Relaxed structures from a DFT study of Rh on Zr's site in ZrO2 (Pca21)

They can include metastable forms and reference structures, such as a clean host or a free molecule. Learned potentials proposed many of the starting structures, and made any amorphous part.

A periodic cell (O64RhZr31, charge -5), relaxed in DD-RSH-CAM with forces of up to 0.15 eV/Å left:
96
Lattice="10.5722 0 0 5.2861 -10.1442 0 5.2861 0 -10.1948" pbc="T T T"
Zr 18.708 -6.295 -10.193
Zr 15.998 -3.917 -10.157
Zr 13.391 -1.159 -10.169
Zr 10.684 -3.818 -10.149
Zr 13.278 -6.372 -10.016
Rh 11.466 -7.998 -9.705
O 14.621 -10.013 -8.963
O 11.944 -0.185 -8.963
O 19.795 -10.073 -8.863
O 17.306 -5.264 -8.897
O 12.046 -5.108 -8.858
O 9.386 -4.933 -8.924
O 14.684 -4.946 -8.883
O 6.765 -0.45 -8.762
O 16.564 -7.966 -8.4
O 8.625 -7.264 -8.363
O 5.985 -2.94 -8.351
O 11.324 -2.817 -8.374
O 8.705 -2.304 -8.435
O 13.976 -2.298 -8.415
O 13.965 -7.24 -8.19
Zr 12.948 -8.974 -7.678
Zr 18.38 -9.007 -7.714
O 11.07 -8.219 -7.744
Zr 10.372 -1.193 -7.674
Zr 5.133 -1.147 -7.687
Zr 10.438 -6.316 -7.635
Zr 15.729 -6.283 -7.619
Zr 7.763 -3.894 -7.645
Zr 13.092 -3.881 -7.598
O 9.151 -9.983 -6.352
O 14.434 -10.021 -6.413
O 9.132 -4.919 -6.375
O 11.811 -0.21 -6.444
O 6.491 -5.253 -6.333
O 11.783 -5.267 -6.336
O 14.443 -4.904 -6.329
O 6.5 -0.232 -6.277
O 7.251 -7.954 -5.918
O 7.237 -2.874 -5.852
O 9.875 -2.242 -5.863
O 15.193 -7.283 -5.837
O 12.512 -2.878 -5.814
O 4.572 -2.248 -5.847
O 12.583 -7.984 -5.684
O 9.876 -7.22 -5.743
Zr 16.04 -8.999 -5.185
Zr 10.786 -8.923 -5.121
Zr 8.108 -6.295 -5.086
Zr 5.475 -3.901 -5.051
Zr 10.753 -3.902 -5.069
Zr 8.112 -1.192 -5.084
Zr 13.426 -1.202 -5.104
Zr 13.448 -6.282 -5.045
O 9.436 -10.023 -3.855
O 14.731 -10.019 -3.877
O 12.047 -0.157 -3.919
O 6.849 -5.191 -3.797
O 12.088 -5.224 -3.797
O 9.451 -4.952 -3.814
O 14.756 -4.954 -3.778
O 6.794 -0.145 -3.781
O 6.008 -7.937 -3.518
O 8.696 -7.343 -3.37
O 11.282 -7.93 -3.258
O 13.966 -7.314 -3.319
O 11.29 -2.86 -3.285
O 6.015 -2.808 -3.325
O 8.665 -2.275 -3.349
O 3.364 -2.232 -3.306
Zr 7.692 -8.966 -2.586
Zr 13.067 -8.93 -2.509
Zr 10.355 -6.292 -2.499
Zr 7.774 -3.876 -2.475
Zr 13.06 -3.886 -2.507
Zr 5.132 -1.168 -2.545
Zr 10.412 -1.168 -2.487
Zr 5.218 -6.416 -2.398
O 1.333 -0.299 -1.398
O 8.95 -0.043 -1.425
O 9.099 -9.904 -1.298
O 7.022 -7.522 -1.327
O 11.73 -5.266 -1.255
O 6.354 -5.061 -1.26
O 9.094 -4.907 -1.267
O 6.392 -0.132 -1.275
O 3.785 -4.855 -1.233
O 4.357 -7.308 -0.884
O 7.168 -2.787 -0.758
O 4.523 -2.172 -0.776
O 12.413 -7.939 -0.738
O 9.757 -7.306 -0.706
O 1.906 -2.902 -0.712
O 9.856 -2.257 -0.74
Zr 10.683 -8.969 -0.009
Zr 2.715 -1.128 -0.034
